According to DFT-r2SCAN, Cd4ZnSe3STe [C2] has a mean atomic volume of 28.0 Å³ per atom.

At the DFT-r2SCAN level, Ti3Ni2Si4 [C2/m] shows a mean atomic volume of 13.5 Å³ per atom.

At the DFT-PBEsol level, NaCd2InS4 [I-42m] shows a mean atomic volume of 25.5 Å³ per atom.

At the DFT-HSE06 level, Cs2RbScF6 [Fm-3m] shows a mean atomic volume of 21.1 Å³ per atom.

At the DFT-r2SCAN level, NbPd2 [I4/mmm] shows a mean atomic volume of 15.9 Å³ per atom.

At the PET-OMat-S (machine-learned potential) level, AgCuAl2Se4 [I-42m] shows a mean atomic volume of 23.6 Å³ per atom.

According to DFT-PBEsol, BaCa5As6 [Amm2] has a mean atomic volume of 27.2 Å³ per atom.

At the DFT-HSE06 level, Cs2SnBr4I2 [I4/mmm] shows a mean atomic volume of 41.6 Å³ per atom.

According to DFT-PBEsol, ordered HgSe0.4Te0.6 [Imm2] has a mean atomic volume of 32.2 Å³ per atom.

In experiments on PdSe (P42/mbc), the volume is 19.50 Å³/atom (153 K, diffraction). According to DFT-PBEsol, palladium(II) selenide [P42/m] has a mean atomic volume of 19.5 Å³ per atom.

At the MACE-MPA-0 (machine-learned potential) level, Y4SeS4 [P-1] shows a mean atomic volume of 24.6 Å³ per atom.

According to DFT-HSE06, MgSn2Pb2Se5 [Cm] has a mean atomic volume of 27.0 Å³ per atom.